| Crystal | Space group | Case | experimental value | Method | V/N [Å³/atom] |
|---|---|---|---|---|---|
| Os₂ReMo | Cmcm | - | - | DFT-r2SCAN | 14.6 |
| FeCsF₄ | I4̄2m | - | - | r²SCAN+U | 23.8 |
| WTa₂ | I4/mmm | no spin | - | DFT-r2SCAN | 17.3 |
| RhVO4 | Cmcm | - | - | DFT-r2SCAN | 10.3 |
| LiGeSiN₃ | Cc | - | - | DFT-r2SCAN | 10.3 |
| Cl₂O₆ | P1 | - | - | r²SCAN+rVV10 | 14.6 |
| IrSi₃BP₄ | P1 | - | - | DFT-PBE | 15.7 |
| BeAgSiP₅ | I4̄ | - | - | HSEsol | 17.4 |
| ZrHgTeO₆ | P4₂nm | - | - | r²SCAN+rVV10 | 13.0 |
| Nb₅Si₂B | Ima2 | - | - | DFT-PBE | 15.3 |
| Ra2HfWO6 | I4/mmm | - | - | r²SCAN+U | 14.6 |
| Tc₂V₃F₁₅ | P1̄ | - | - | r²SCAN+U | 13.1 |
| AuRbCl₃ | C2/m | no spin | - | r²SCAN+rVV10 | 28.1 |
| RbGd2AsS2 | P-3m1 | - | - | DFT-PBE | 27.6 |
| CaBi2 | I41/amd | - | CaBi2 (Cmcm): volume = 30.82 Å³/atom (diffraction) | DFT-r2SCAN | 31.2 |
| vacancy-ordered double perovskite SnCs₂Cl₆ | Fm3̄m | - | volume = 30.78 Å³/atom (diffraction) | DFT-r2SCAN | 32.0 |
| Fe3PdB2 | Fmm2 | - | - | DFT-r2SCAN | 9.9 |
| GaV₆Si | Pm3̄ | - | - | DFT-r2SCAN | 13.1 |
| Be₅Ti | P6/mmm | - | - | DFT-r2SCAN | 9.4 |
| MgCl₂ | P3̄m1 | - | volume = 22.68 Å³/atom (diffraction) | DFT-PBE | 26.5 |
| InPd₂Ti₂ | P4/mbm | - | - | DFT-r2SCAN | 16.9 |
| HfCuKS₃ | Cmcm | - | - | DFT-PBE | 21.9 |
| Cu₃Ca₄O₇ | Immm | - | - | DFT-PBE | 12.4 |
| AlAsO₄ | P2/c | - | AlAsO4 (P3121): volume = 13.68 Å³/atom (diffraction) | DFT-PBE | 9.1 |